{"compound": "rock-salt EuSe", "space_group": "Fm-3m", "method": "revPBE", "m_spin(Eu) [Bohr magnetons]": 6.82, "lab value": "ordered moment 6.96 μB (NaCl type, for Eu, extrapolated to 0 K)"}
{"compound": "sulvanite-type copper niobium sulfide", "method": "HSE06+D3", "atomic volume [Å3/atom]": 20, "lab value": "volume 20.80 Å³/atom (294 K, diffraction)"}